DFT results

## monoclinic SrZnGa2O5 in C2, monoclinic
PBEsol results
lowest optical phonon at the zone centre (negative if imaginary): 47.49 cm⁻¹
mean electronic relative permittivity: 4.266
long-wavelength refractive index (mean over directions): 2.065

## orthorhombic TaNb3AsBi3 in Pmm2, orthorhombic, -2.4% uniaxial strain along [010]
PBEsol results
calculated band gap: 0.00 eV

## rhombohedral Ag2Ni3As in R-3m, rhombohedral
MACE-MPA-0 (machine-learned potential) results
elastic constant C44: 46.02 GPa
Poisson's ratio (Hill average): 0.333
longitudinal speed of sound in a polycrystal: 4.399 km/s
transverse speed of sound in a polycrystal: 2.201 km/s
elastic Debye temperature: 305.8 K

## tetragonal RbMg4Sb3 in P4/mmm, tetragonal, at 2 GPa
WC results
volume: 28.7 Å³ per atom

## tetragonal Y2CuZnP2O2 in P-4m2, tetragonal
HSE06 results
formation energy: -1.90 eV per atom

## tetragonal ZrPbO4 in I-4m2, tetragonal
AM05 results
remark: doubtful: it includes the strain energy of another functional's geometry
energy of mixing from PbO2 and ZrO2 in the I41/amd structure: 23.75 meV/atom

## CaSr2InO in P4/mmm
MACE-MPA-0 (machine-learned potential) results
highest zone-centre vibration of the computed cell: 301.2 cm⁻¹

## orthorhombic Pb3HgSeTe3 in Amm2, orthorhombic
HSE06 results
lattice constant a: 4.554 Å
lattice constant b: 12.21 Å
lattice constant c: 9.713 Å
density: 7.897 g/cm³
mean distance to the nearest neighbour: 2.902 Å

## tetragonal Sc3ZnAl2 in P4/mmm, tetragonal, -1.5% biaxial strain in the (110) plane
SCAN+rVV10 results
density of states within about 0.2 eV of the Fermi level: 0.514 states/eV per atom
energy relative to the unstrained cell: 7.647 meV/atom
mean in-plane stress, positive in tension: -3.409 GPa

## MnP-type platinum monosilicide
OFR2 results
formation energy: -0.66 eV per atom
expt.: formation enthalpy -120 kJ/mol (298.15 K)

## TaPt8 in I4/mmm
r²SCAN+SOC results
density of states within about 0.2 eV of the Fermi level: 0.822 states/eV per atom

## trigonal Ba3SrTa2O9 in P-3m1, trigonal, +2.4% biaxial strain in the (10-10) plane, other dimensions held
AM05 results
calculated smallest direct gap: 3.488 eV

## trigonal Sr2TeBrCl in P3m1, trigonal
optB88-vdW results
highest zone-centre vibration of the computed cell: 176.2 cm⁻¹

## GdAgGa2Al in I-4m2
PET-OMat-S (machine-learned potential) results
volume: 19.6 Å³ per atom

## TaMo6 in R-3m, +2% biaxial strain in the (0001) plane
r²SCAN results
strain normal to the (0001) plane: -1.798 %

## monoclinic Ge5C in P21, monoclinic
PBEsol results
volume: 17.0 Å³ per atom

## Sr3STe2 in P-3m1
LDA results
elastic Debye temperature: 247.6 K

## rhombohedral In5PBi2Sb2 in R3m, rhombohedral, on the lattice of Ga5PBi2Sb2
LDA results
density of states within about 0.2 eV of the Fermi level: 0.062 states/eV per atom

## monoclinic Bi3SbSe4Te2 in Cm, monoclinic
r²SCAN+D3(BJ) results
mean distance from Sb to its 6 nearest neighbours: 2.922 Å
mean distance from Bi to its 6 nearest neighbours: 3.025 Å

## normal spinel magnesium aluminium oxide, -1.5% uniaxial strain along [111]
rigid-ion Morse (force field) results
energy relative to the unstrained cell: 2.007 meV/atom
uniaxial stress, positive in tension: -4.539 GPa

## Cd6S4TeSe in Cm
r²SCAN+SOC results
formation energy: -0.76 eV per atom

## Sc2N in I41/amd
r²SCAN results
volume: 16.0 Å³ per atom

## tetragonal CdSiN2 in I-42d, tetragonal, at 4 GPa
PBEsol results
calculated band gap: 1.91 eV

## CsErTe2 in R-3m
MACE-MPA-0 (machine-learned potential) results
remark: not the ground state
elastic constant C44: 14.52 GPa
Poisson's ratio (Hill average): 0.252
longitudinal speed of sound in a polycrystal: 2.812 km/s
transverse speed of sound in a polycrystal: 1.620 km/s
elastic Debye temperature: 156.9 K

## tetragonal bismuth cuprate (Bi2CuO4) in P4/ncc, tetragonal
r²SCAN results
remark: not the ground state
lowest optical phonon at the zone centre (negative if imaginary): 40.99 cm⁻¹

## rhombohedral Ac2SH4 in R-3m, rhombohedral
LDA results
bulk modulus: 74 GPa

## orthorhombic BaSeBr in Immm, orthorhombic, -4.5% uniaxial strain along [010]
r²SCAN results
calculated smallest direct gap: 2.039 eV

## InGaSb in P63/mmc
HSE06 results
remark: doubtful: the cell and its end members may not have kept one structure
energy of mixing from In2Sb and Ga2Sb in the P63/mmc structure: 21.42 meV/atom

## trigonal ZrP2O6F2 in P-3m1, trigonal
TASK results
remark: doubtful
hole mass (harmonic mean over directions): 2.333 m_e

## CaMgGa3 in I-4m2
MS2 results
formation energy: -0.38 eV per atom

## orthorhombic MoW3 in Immm, orthorhombic
SevenNet-l3i5 (machine-learned potential) results
formation energy: -0.02 eV per atom

## orthorhombic MoRu3Al2 in Cmmm, orthorhombic
PET-OMat-S (machine-learned potential) results
volume: 14.1 Å³ per atom